## CoSnPF in #123
GGA-PBE results
elastic constant C12: 34.78 GPa
elastic constant C13: 32.26 GPa
elastic constant C33: 254.6 GPa
elastic constant C44: 16.29 GPa
maximum local spin moment: 1.845 μ_B
Poisson's ratio (Voigt–Reuss–Hill average): 0.295

## nickel
optB86b-vdW results
elastic constant C12: 172.1 GPa
elastic constant C44: 134.8 GPa
maximum local spin moment: 0.614 μ_B
lab value: C12 = 152 GPa (single crystal, 293 K, adiabatic), C44 = 124 GPa (single crystal, resonant frequency in saturating field), ordered moment = 0.6 μB (for Ni, reduced to saturation at 0 K)

## SnNiPF in P4/mmm
GGA-PBE results
elastic constant C12: 34.63 GPa
elastic constant C13: 38.50 GPa
elastic constant C33: 266.7 GPa
elastic constant C44: 14.45 GPa
maximum local spin moment: 0.689 μ_B
Poisson's ratio (Voigt–Reuss–Hill average): 0.313

## FeCdO2 in #123, in the unit cell of MgCdO2
GGA-PBEsol results
elastic constant C12: 138.1 GPa
elastic constant C13: 139.4 GPa
elastic constant C33: 224.0 GPa
elastic constant C44: 40.73 GPa
maximum local spin moment: 3.625 μ_B
Poisson's ratio (Voigt–Reuss–Hill average): 0.387

## fcc cobalt
PBE+rVV10L results
elastic constant C12: 178.0 GPa
elastic constant C44: 150.2 GPa
maximum local spin moment: 1.680 μ_B
Poisson's ratio (Voigt–Reuss–Hill average): 0.292
longitudinal wave velocity of the polycrystalline aggregate: 6.320 km/s
aggregate shear-wave velocity V_S: 3.426 km/s
lab value: C12 = 160 GPa (298 K), C44 = 92 GPa (298 K), Poisson's ratio = 0.337 (β (fcc), 298 K); Co (P63/mmc): longitudinal speed of sound = 5.827 km/s (298 K), transverse speed of sound = 3.04 km/s (polycrystal); Co (cubic close-packed (fcc), nanocrystalline, Fm-3m): ordered moment = 1.8 μB (film, 21.6 nm, for Co, 300 K, SQUID magnetometry)

## bcc Fe in Im-3m
GGA-PBEsol results
elastic constant C12: 175.9 GPa
elastic constant C44: 125.4 GPa
maximum local spin moment: 2.101 μ_B
lab value: C12 = 146 GPa (single crystal, derived from measured Young's and shear moduli), C44 = 118 GPa (single crystal, 300 K), ordered moment = 2.175 μB (α, for Fe, 300 K, spin moment)

## Heusler Co2MnSi in Fm-3m, on the lattice of Co2MnGa
LDA results
elastic constant C12: 176.6 GPa
elastic constant C44: 143.8 GPa
maximum local spin moment: 2.806 μ_B
Poisson's ratio (Voigt–Reuss–Hill average): 0.291
longitudinal wave velocity of the polycrystalline aggregate: 6.923 km/s
aggregate shear-wave velocity V_S: 3.757 km/s
lab value: unstrained Co2MnSi (L21, Fm-3m): ordered moment = 3.6 μB (for Mn)

## iron monoaluminide in #221
PW91 results
elastic constant C12: 136.7 GPa
elastic constant C44: 138.3 GPa
maximum local spin moment: 0.733 μ_B
directionally averaged bare plasma frequency: 5.711 eV
mean ρ_0 × λ over crystal directions: 6.119 10⁻¹⁶ Ω m²
Poisson's ratio (Voigt–Reuss–Hill average): 0.263
lab value: ordered moment = 0 μB (for Fe)

## Au3Pt in #221, in the unit cell of Ru3Pt
GGA-PBE results
elastic constant C12: 457.9 GPa

## VNiP in F-43m
GGA-PBEsol results
elastic constant C12: 159.0 GPa
elastic constant C44: 44.41 GPa
maximum local spin moment: 1.462 μ_B
Poisson's ratio (Voigt–Reuss–Hill average): 0.400
longitudinal wave velocity of the polycrystalline aggregate: 6.210 km/s
aggregate shear-wave velocity V_S: 2.536 km/s

## AlFe2Mo in #225
GGA-PBE results
remark: not the ground state
elastic constant C12: 209.3 GPa
elastic constant C44: 113.8 GPa
maximum local spin moment: 0.479 μ_B
Poisson's ratio (Voigt–Reuss–Hill average): 0.374

## Nb2RuCo in P4/mmm
GGA-PBEsol results
remark: not the ground state
elastic constant C12: 173.9 GPa
elastic constant C13: 214.5 GPa
elastic constant C33: 277.0 GPa
elastic constant C44: 54.51 GPa
maximum local spin moment: 1.204 μ_B
Poisson's ratio (Voigt–Reuss–Hill average): 0.402

## Heusler MnCo2Ti in #225
r²SCAN results
remark: doubtful
elastic constant C12: 121.1 GPa
elastic constant C44: 121.9 GPa
maximum local spin moment: 3.347 μ_B
Poisson's ratio (Voigt–Reuss–Hill average): 0.257
longitudinal wave velocity of the polycrystalline aggregate: 6.364 km/s
aggregate shear-wave velocity V_S: 3.641 km/s

## alpha′-FeCo
GGA-PBE results
elastic constant C12: 154.9 GPa
elastic constant C44: 130.3 GPa
maximum local spin moment: 2.769 μ_B
Poisson's ratio (Voigt–Reuss–Hill average): 0.292
longitudinal wave velocity of the polycrystalline aggregate: 6.154 km/s
aggregate shear-wave velocity V_S: 3.333 km/s
lab value: ordered moment = 2.9 μB (for Fe, ordered alloy, neutron diffraction and magnetometer)

## CoMn in #221
LDA results
elastic constant C12: 196.3 GPa
elastic constant C44: 152.9 GPa
maximum local spin moment: 2.500 μ_B
Poisson's ratio (Voigt–Reuss–Hill average): 0.298
longitudinal wave velocity of the polycrystalline aggregate: 6.731 km/s
aggregate shear-wave velocity V_S: 3.612 km/s

## chromium(II) selenide in #225, external pressure of 3 GPa
GGA-PBEsol results
elastic constant C12: 26.92 GPa
elastic constant C44: 27.21 GPa
maximum local spin moment: 3.513 μ_B
Poisson's ratio (Voigt–Reuss–Hill average): 0.279
longitudinal wave velocity of the polycrystalline aggregate: 4.825 km/s
aggregate shear-wave velocity V_S: 2.671 km/s
lab value: CrSe (phase not stated) at ambient pressure: ordered moment = 2.9 μB (for Cr, in the basal plane, only the component perpendicular to c; non-collinear umbrella structure, total moment is larger, neutron diffraction)